First-principles data

ordered W0.5Mo0.5S0.5Se1.5 (space group No. 156), uniaxial strain ∥ [11-20]: +0.8%
functional: MACE-MPA-0+D3(BJ) (machine-learned potential)
volume per atom: 19.8 Å3/atom

gold bismuth chloride AuBiCl4 (space group No. 65), P = 1.5 GPa
functional: SevenNet-0+D3(BJ) (machine-learned potential)
volume per atom: 27.8 Å3/atom

AlBNAs (space group No. 187), uniaxial strain ∥ [11-20]: -1%
functional: PBE+D3(BJ)
volume per atom: 14.8 Å3/atom

intermetallic PtCu2 (space group No. 164)
functional: PET-OMat-S (machine-learned potential)
volume per atom: 13.3 Å3/atom

Ga3Al2N5 (space group I-4m2)
functional: TPSS
volume per atom: 11.2 Å3/atom

intermetallic Au3Ag4In5 (space group No. 8), (010) in-plane biaxial strain of -2.25%
functional: SevenNet-0 (machine-learned potential)
volume per atom: 20.7 Å3/atom

Na3LiS4 (space group P-6m2)
functional: PET-MAD-S 1.6 (machine-learned potential)
volume per atom: 20.8 Å3/atom

Cd5HgS5Se (space group P3m1), at 0.5 GPa
functional: DFT (r2SCAN)
volume per atom: 25.8 Å3/atom

indium nitride InN (space group No. 187)
functional: DFT (LDA)
volume per atom: 13.0 Å3/atom
lab value: InN (P63mc): volume 15.39 Å³/atom (diffraction)

intermetallic Fe2Pt3PdNi2 (space group No. 25)
functional: DFT (PBE)
volume per atom: 13.7 Å3/atom

1T-SnSe2 (space group P-3m1), -1.2% biaxial strain in the (0001) plane
functional: PBE+D3(BJ)
volume per atom: 25.2 Å3/atom
lab value: unstrained SnSe2 (P-3m1): volume 25.73 Å³/atom (diffraction)

NbW3S4Se4 (space group P3m1)
functional: GFN1-xTB (tight binding)
volume per atom: 17.7 Å3/atom

thulium gadolinium molybdenum phosphide TmGdMo12P7 (space group No. 174)
functional: PBE+U
volume per atom: 15.4 Å3/atom

Ta2O5 (space group Pmmn)
functional: CHGNet 0.3.0 (machine-learned potential)
volume per atom: 14.2 Å3/atom
lab value: Ta2O5 (Pmmm): volume 12.73 Å³/atom (diffraction)

ordered In0.5Al0.5N (space group No. 122)
functional: PET-MAD-S 1.6+D3(BJ) (machine-learned potential)
volume per atom: 12.6 Å3/atom

manganese cobalt titanium fluoride MnCo2TiF10 (space group No. 14)
functional: PBE+U
volume per atom: 14.2 Å3/atom